IrPt2S6 (C2/m) was studied in r2SCAN+D3(BJ), where its lattice constant a equals 10.79 Å, its lattice constant b equals 3.524 Å, its lattice constant c equals 9.794 Å, its density equals 7.495 g/cm³, its mean distance to the nearest neighbour equals 2.370 Å and its β of the conventional cell equals 112.8 °.
Within PBEsol, Mn substituting for Ni in YRh2NiB (P2/m) (1 in 6) is found to have a lattice constant a of 3.970 Å, a lattice constant b of 4.157 Å, a lattice constant c of 4.158 Å, a mean distance from the doped site to its 2 nearest neighbours of 2.004 Å and a change in volume per atom of 0.600 %.
Within r2SCAN, a Sn-on-In substitution (Sn$_\text{In}$) in indium gallium aluminum phosphide In$_{2}$GaAlP$_{4}$ (No. 115) (25% Sn-doped) is found to have a lattice constant a of 4.016 Å, a lattice constant c of 11.46 Å, a mean distance from the doped site to its 4 nearest neighbours of 2.566 Å and a change in volume per atom of 0.933 %.
Within r2SCAN+D3(BJ), Re substituting for Ti in ZrTiSe4 (P2/m) (1 in 4) is found to have a lattice constant a of 6.116 Å, a lattice constant b of 3.666 Å, a lattice constant c of 6.314 Å, a mean distance from the doped site to its 6 nearest neighbours of 2.573 Å and a change in volume per atom of -0.357 %.
A Ge-on-As substitution (Ge$_\text{As}$) (site 2 of 4) in Mn$_{4}$As$_{6}$S$_{3}$ (No. 160) (1 in every 12 substituted) was studied in r2SCAN, where its lattice constant a equals 6.772 Å, its lattice constant c equals 16.52 Å, its mean distance from the doped site to its 4 nearest neighbours equals 2.392 Å and its change in volume per atom equals -0.218 %.
copper(II) metasilicate (No. 51) was studied in r2SCAN+D3(BJ) (remark: not the ground state), where its lattice constant a equals 8.596 Å, its lattice constant b equals 2.829 Å and its lattice constant c equals 4.623 Å. Experimentally, it has a = 8.774, b = 2.833, c = 4.636 Å (orthorhombic, CuGeO3 type, powder, standard setting, X-ray diffraction, on the paper's own axes).
stannite-type Cu$_{2}$ZnSiTe$_{4}$ was studied in r2SCAN, where its lattice constant a equals 5.975 Å and its lattice constant c equals 11.91 Å. When it is measured, a = 5.98, c = 11.78 Å (tetragonal).
An Ir-on-Fe substitution (Ir$_\text{Fe}$) in Mn-Fe-Al compound MnFe$_{2}$Al (No. 139) (1 in every 16 substituted) was studied in PBEsol, where its lattice constant a equals 3.974 Å, its lattice constant c equals 5.637 Å, its mean distance from the doped site to its 8 nearest neighbours equals 2.496 Å and its change in volume per atom equals 1.621 %.
the Ni-Au compound NiAu$_{3}$ (No. 139) was studied in r2SCAN, where its lattice constant a equals 4.005 Å and its lattice constant c equals 15.75 Å.
Within r2SCAN, a Sb-on-Si substitution (Sb$_\text{Si}$) (4-fold site) in strontium palladium copper silicide Sr$_{2}$Pd$_{4}$CuSi$_{3}$ (No. 115) (1 in every 12 substituted) is found to have a lattice constant a of 4.339 Å, a lattice constant c of 9.959 Å, a mean distance from the doped site to its 4 nearest neighbours of 2.694 Å and a change in volume per atom of 1.452 %.
A thin film exposing the (100) face of Ti-Co-Al compound TiCo$_{2}$Al (around 9 Å in thickness, indices relative to the ordered structure's axes) was studied in PBEsol, where its lattice constant a equals 3.780 Å, its lattice constant b equals 8.229 Å, its mean distance to the nearest neighbour equals 2.401 Å and its height between the outermost atoms equals 7.924 Å.
Within r2SCAN, the Hf-Zr compound Hf$_{2}$Zr$_{7}$ (No. 189) is found to have a lattice constant a of 8.737 Å, a lattice constant c of 3.146 Å, a density of 7.948 g/cm³, a mean distance to the nearest neighbour of 3.004 Å and a shortest distance between two atoms of 2.970 Å.
Within r2SCAN, a substitutional Li impurity (Li$_\text{V}$) in vanadium metal (No. 229) (1 in every 32 substituted) is found to have a lattice constant a of 2.983 Å, a mean distance from the doped site to its 8 nearest neighbours of 2.609 Å and a change in volume per atom of -0.020 %.
the francium cadmium selenide Fr$_{2}$CdSe$_{2}$ (No. 72) was studied in r2SCAN, where its lattice constant a equals 7.742 Å, its lattice constant b equals 14.87 Å and its lattice constant c equals 7.074 Å.
Within r2SCAN, the Rb-Cd-Zn-Sn compound Rb$_{4}$CdZnSn$_{2}$ (No. 12) is found to have a lattice constant a of 8.537 Å, a lattice constant b of 11.41 Å, a lattice constant c of 6.696 Å and a β of the conventional cell of 91.10 °.
ThCd2 (P6/mmm) was studied in r2SCAN, where its lattice constant a equals 5.062 Å, its lattice constant c equals 3.438 Å, its density equals 9.946 g/cm³, its mean distance to the nearest neighbour equals 3.078 Å and its shortest distance between two atoms equals 2.922 Å. When ThCd2 (P6/mmm) is measured, a = 5.005, c = 3.514 Å (AlB2 type).
Mn substituting for Cu in Mg4AuCu (I422) (1 in 4) was studied in r2SCAN, where its lattice constant a equals 6.527 Å, its lattice constant c equals 5.403 Å, its mean distance from the doped site to its 10 nearest neighbours equals 2.811 Å and its change in volume per atom equals 1.734 %.
Within r2SCAN, the cesium sodium chromium fluoride Cs$_{2}$NaCrF$_{6}$ (No. 225) is found to have a lattice constant a of 8.681 Å. Measurements on it find a = 8.706 Å (cubic elpasolite, high-pressure form).
Within r2SCAN, the calcium copper oxide CaCu$_{2}$O$_{3}$ (No. 59) is found to have a lattice constant a of 4.055 Å and a lattice constant c of 3.522 Å. As measured, it has a = 9.949 Å (orthorhombic buckled two-leg ladder, 10 K, Pmmn setting, neutron powder diffraction, on the paper's own axes).
A Pd-on-Pt substitution (Pd$_\text{Pt}$) (site 2 of 2) in Ir-Pt-Ni compound IrPt$_{4}$Ni$_{5}$ (No. 123) (6.25% Pd-doped) was studied in PBEsol, where its lattice constant a equals 2.668 Å, its lattice constant c equals 17.81 Å, its mean distance from the doped site to its 12 nearest neighbours equals 2.633 Å and its change in volume per atom equals -0.106 %.
Within PBEsol, Fe2ZnAl (P4/mmm) is found to have a lattice constant a of 3.624 Å and a lattice constant c of 3.684 Å.
Within r2SCAN, In substituting for Al in BaSrPdAl (R3m) (1 in 7) is found to have a lattice constant a of 4.476 Å, a lattice constant c of 25.88 Å, a mean distance from the doped site to its 3 nearest neighbours of 2.772 Å and a change in volume per atom of 1.261 %.
Within PBEsol, rhombohedral barium metatitanate is found to have a lattice constant a of 5.635 Å and a lattice constant c of 6.923 Å. Experiment gives it a = 5.656, c = 6.951 Å (rhombohedral, hexagonal axes).
Within r2SCAN, Y2Pt2Sn3 (P-1) is found to have a lattice constant a of 4.247 Å, a lattice constant b of 5.754 Å, a lattice constant c of 7.443 Å, a density of 9.753 g/cm³, a mean distance to the nearest neighbour of 2.822 Å and a mean distance from Sn to its 6 nearest neighbours of 2.943 Å.